When alpha-germanium telluride (+1% strain applied along the [11-20] axis) is calculated with GGA-PBEsol, the lattice constant a is 4.166 Å, the lattice constant c is 10.43 Å, the density is 6.324 g/cm³, the mean distance to the nearest neighbour is 2.824 Å, the shortest distance from Ge to its first shell of neighbours is 2.824 Å and the longest distance from Ge to its first shell of neighbours is 3.130 Å. In experiments on unstrained GeTe (R3m), a = 4.162, c = 10.672 Å (polycrystal, 295 K, XRD) and the density is 6.2 g/cm³ (approximate).

When Al5BN8Y2 (P3m1, no. 156) (P = 9 GPa) is calculated with GGA-PBE, the lattice constant a is 3.179 Å, the lattice constant c is 20.58 Å, the density is 4.016 g/cm³, the mean distance to the nearest neighbour is 1.859 Å, the shortest distance from Y to its first shell of neighbours is 2.092 Å and the longest distance from Y to its first shell of neighbours is 2.300 Å.

When Co3PdB2 (Fmm2) (+1.5% uniaxial strain along [001]) is calculated with GGA-PBEsol, the lattice constant a is 4.286 Å, the lattice constant b is 7.160 Å, the lattice constant c is 7.215 Å, the density is 9.144 g/cm³, the mean distance to the nearest neighbour is 2.147 Å and the shortest distance from Co to its first shell of neighbours is 2.133 Å.

We ran r²SCAN on GeO6Si2 (C222, no. 21) ((010) plane strained biaxially by +1%) and found that its lattice constant a is 5.171 Å, its lattice constant b is 8.913 Å, its lattice constant c is 5.714 Å, its density is 2.835 g/cm³, its mean distance to the nearest neighbour is 1.627 Å and its shortest distance from Si to its first shell of neighbours is 1.613 Å.

When Bi2RuFeO6 (R3) (-1.5% uniaxial strain along [0001]) is calculated with GGA-PBE, the lattice constant a is 5.683 Å, the lattice constant c is 13.63 Å, the density is 8.769 g/cm³, the mean distance to the nearest neighbour is 2.089 Å, the shortest distance from Fe to its first shell of neighbours is 1.985 Å and the longest distance from Fe to its first shell of neighbours is 2.162 Å.

When hexagonal rubidium arsenide ((0001) plane strained biaxially by +2%) is calculated with GGA-PBE, the lattice constant a is 6.297 Å, the lattice constant c is 10.82 Å, the density is 2.961 g/cm³, the mean distance to the nearest neighbour is 3.561 Å, the shortest distance from Rb to its first shell of neighbours is 3.536 Å and the longest distance from Rb to its first shell of neighbours is 4.091 Å. In the lab, unstrained Rb3As (Na3As type, P63/mmc) shows a = 6.05 Å.

We ran PBE+U on SrLuFe2O5 (Pmma) and found that its lattice constant a is 7.758 Å, its lattice constant b is 3.902 Å and its lattice constant c is 7.579 Å.

When ZnIn5 intermetallic (R32, no. 155) ((0001) plane strained biaxially by -0.5%) is calculated with r²SCAN, the lattice constant a is 5.603 Å, the lattice constant c is 16.30 Å, the density is 7.188 g/cm³, the mean distance to the nearest neighbour is 3.220 Å, the shortest distance from In to its first shell of neighbours is 3.204 Å and the longest distance from In to its first shell of neighbours is 3.315 Å.

We ran GGA-PBEsol on WMoO6 (Pmma) and found that its lattice constant a is 5.365 Å, its lattice constant b is 3.794 Å, its lattice constant c is 10.73 Å, its density is 5.713 g/cm³ and its mean distance to the nearest neighbour is 1.896 Å.

We ran GGA-PBEsol on CSi7 (R3, no. 146) and found that its lattice constant a is 8.752 Å, its lattice constant c is 5.629 Å, its density is 2.783 g/cm³, its mean distance to the nearest neighbour is 2.078 Å, its shortest distance from Si to its first shell of neighbours is 1.904 Å and its longest distance from Si to its first shell of neighbours is 2.352 Å.

When the samarium iron boride Sm4Fe3B5 (C2/m, no. 12) is calculated with GGA-PBE, the lattice constant a is 11.93 Å, the lattice constant b is 3.958 Å, the lattice constant c is 8.804 Å and the β of the conventional cell is 104.9 °.

We ran GGA-PBEsol on BrCsGeI2 (Pmmm, no. 47) and found that its lattice constant a is 4.333 Å, its lattice constant b is 5.461 Å, its lattice constant c is 7.949 Å, its density is 4.761 g/cm³, its mean distance to the nearest neighbour is 3.085 Å and its shortest distance from I to its first shell of neighbours is 2.996 Å.